Simulation summary

r2SCAN gives CuBC4N4 in P-43m (+2.4% biaxial strain in the (111) plane) a lattice constant a of 5.410 Å, a theoretical density of 1.875 g/cm3, an average distance from each atom to its closest neighbor of 1.276 Å, a d_min(B–first shell) of 1.587 Å, a maximum first-shell bond length around boron of 1.591 Å and an out-of-plane strain normal to (111) of -3.540 %. In experiments on unstrained CuBC4N4 (P-43m), the density is 1.94 g/cm³ (experimental density, not X-ray). In experiments on unstrained CuBC4N4 (P-43m), a = 5.431 Å (X-ray diffraction).

r2SCAN predicts that IrNiCuAl in F-43m (in the IrPtCuAl lattice) has a DOS within ~0.2 eV of E_F of 0.449 states/eV per atom, a ⟨v_F⟩ of 4.742 10⁵ m/s, a spin polarization P close to the Fermi level of -20.87 %, a maximum spin magnetic moment on a single atom of 0.157 μ_B, a directionally averaged bare plasma frequency of 5.035 eV and a directionally averaged resistivity–mean free path product of 12.46 10⁻¹⁶ Ω m².

WC gives HfPd in Cmcm a ΔE_f of -0.69 eV atom⁻¹. In experiments on it, the formation enthalpy is -134.8 kJ/mol (high-temperature mixing calorimetry at 1400 K).

r2SCAN gives SrCa₂PbTe₃Se in Pm an average volume per atom of 33.0 Å3/atom.

r2SCAN gives hcp Sc in P6₃/mmc a DOS within ~0.4 eV of E_F of 1.686 states/eV per atom, a directionally averaged bare plasma frequency of 3.784 eV, a free-carrier plasma energy in the ab plane of 3.069 eV, a ħω_p,c of 4.910 eV, a directionally averaged resistivity–mean free path product of 9.094 10⁻¹⁶ Ω m² and a ρλ perpendicular to the c-axis of 15.04 10⁻¹⁶ Ω m².

rev-vdW-DF2 predicts that ZrPtCoAl in F-43m (remark: not the ground state) has a magnetic moment of 0.34 Bohr magnetons per atom.

AM05+U gives Cd₂MgHg₂ZnS₆ in Cm (-1% (001) biaxial strain) a calculated energy gap of 0.89 eV.

r2SCAN gives Au2HPS4 in P1 (+3% biaxial strain in the (001) plane) a lattice constant a of 6.343 Å, a cell parameter along the b axis of 6.353 Å, a cell length c of 6.298 Å, a theoretical density of 4.582 g/cm3, an average distance from each atom to its closest neighbor of 1.945 Å and a d_min(H–first shell) of 1.352 Å.

PBEsol gives LiBC₄P₄ in P-43m a static relative permittivity of 3.9.

SG4 gives ScPdNi4 in F-43m (+1.5% uniaxial strain along [110]) a DOS within ~0.2 eV of E_F of 1.170 states/eV per atom, an energy relative to the unstrained structure of 2.032 meV/atom and a tension-positive uniaxial stress of 3.334 GPa.

Stillinger-Weber (force field) gives Hg₃Zn₂Se₅ in Imm2 an isotropic shear modulus μ (Hill approximation) of 21.52 GPa, a polycrystalline Young's modulus (Hill) of 57.31 GPa, a Poisson's ratio (Hill) of 0.332, a longitudinal wave speed c_L in a polycrystal of 3.435 km s⁻¹, an isotropic aggregate V_S of 1.724 km s⁻¹ and a θ_D from elastic constants of 194.7 K.

r2SCAN predicts that TiAuIn in F-43m (+1% biaxial strain in the (001) plane) has a theoretical density of 9.498 g/cm3, an average distance from each atom to its closest neighbor of 2.734 Å, a d_min(Ti–first shell) of 2.734 Å, a maximum first-shell bond length around titanium of 2.734 Å and an out-of-plane strain normal to (001) of -1.134 %.